Computed values

Crystal, Symmetry, System, Functional, Remark, Result, experimental value
Cd3HgS2Te2, Pmm2, -, HSE06, -, computed Eg 1.06 eV, -
Co3SiGe2, P-3m1, -, r²SCAN, doubtful, heat of formation -0.02 eV/atom, -
trigonal HfZr2Ge2, P3m1, -, GGA-PBEsol, -, electronic density of states near the Fermi level (within about 0.2 eV) 0.554 states/eV per atom, -
orthorhombic CdBe3S3Se, Pmm2, -, HSE06, doubtful: it includes the strain energy of another functional's geometry, heat of formation -0.94 eV/atom, -
Ca2ScAgS4, P2/m, -, HSE06, -, computed Eg 1.63 eV, -
monoclinic Au4Mn2Li3, C2/m, -, GGA-PBEsol, -, D_calc 11.10 g cm⁻³; mean nearest-neighbour distance 2.655 angstrom; lattice constant a 12.16 angstrom; b 4.054 angstrom; unit-cell parameter c 5.925 angstrom; β (conventional cell) 109.8 deg, -
stannite Cu2HgGeS4, I-42m, "+2% uniaxial strain along [100], other dimensions held", HSE06, -, computed smallest valence-to-conduction band gap at the same k-point 1.086 eV; energy relative to the unstrained structure 2.447 meV/atom; uniaxial stress (tension positive) 1.925 GPa, "unstrained Cu2HgGeS4 (high-temperature orthorhombic, Pmn21): band gap = 1.6 eV"
tetragonal Ca2ZnWO6, I4/m, -, rSCAN, doubtful: it includes the strain energy of another functional's geometry, heat of formation -2.68 eV/atom, -
triclinic Sb4As2SeS2, P1, Cm order, optB88-vdW, -, computed Eg 0.00 eV, -
hexagonal Bi2Si3O9, P63/m, -, B3PW91, -, computed smallest valence-to-conduction band gap at the same k-point 5.373 eV, -
rhombohedral tungsten diboride (WB2), R-3m, -, GGA-PBEsol, -, electronic density of states near the Fermi level (within about 0.2 eV) 0.133 states/eV per atom; Voigt–Reuss–Hill shear modulus 255.3 GPa; Young's modulus E in the Hill approximation 606.7 GPa; C11 579.3 GPa; C12 183.9 GPa; C13 123.5 GPa, -
monoclinic NaLa2TlS4, P2/m, -, HSE06, -, atomic volume 27.9 Å³/atom, -
orthorhombic Pt6Ag2Zn, Fmmm, +3.6% biaxial strain in the (001) plane, HSE06, -, electronic density of states near the Fermi level (within about 0.2 eV) 0.594 states/eV per atom; energy relative to the unstrained structure 26.47 meV/atom; ⟨σ∥⟩ (tension positive) 6.453 GPa, -
trigonal MgCdZn2O4, P3m1, -, r²SCAN, -, mh* (harmonic average over directions) 0.878 m0, -
tetragonal CdMg3S4, I-42m, -, PET-MAD-S 1.6+D3(BJ) (machine-learned potential), -, atomic volume 22.9 Å³/atom, -
tetragonal Cu2GaAlS4, I-4, -, GGA-PBEsol, -, atomic volume 18.2 Å³/atom, -
4H-zinc monosulfide, -, -, HSE06, doubtful: the cell may not be fully relaxed, atomic volume 19.8 Å³/atom, "volume = 19.81 Å³/atom (4-layer polytype, diffraction)"
tetragonal SmSF, P4/nmm, at 4 GPa, MACE-MPA-0 (machine-learned potential), -, atomic volume 17.0 Å³/atom, SmSF (P4/nmm) at ambient pressure: volume = 17.29 Å³/atom (diffraction)
orthorhombic NiAuIn, Imma, +1.6% uniaxial strain along [010], r²SCAN, -, electronic density of states near the Fermi level (within about 0.2 eV) 0.424 states/eV per atom; energy relative to the unstrained structure 0.951 meV/atom; uniaxial stress (tension positive) 1.186 GPa, -
hexagonal Ru3GaGe2, P6/mmm, -, MACE-MPA-0 (machine-learned potential), without LO-TO splitting, top zone-centre optical mode 258 1/cm, -
orthorhombic Hf5C4O, Immm, -, r²SCAN, -, heat of formation -1.51 eV/atom, -
orthorhombic Sb2S2Se, Immm, -, WC, -, heat of formation -0.21 eV/atom, -
K2LaNb5O15, P4/mbm, -, r²SCAN, -, atomic volume 13.6 Å³/atom, -
monoclinic Bi2GaS4Cl, C2/m, at 1.5 GPa, mBEEF, -, mh* (harmonic average over directions) 0.762 m0, -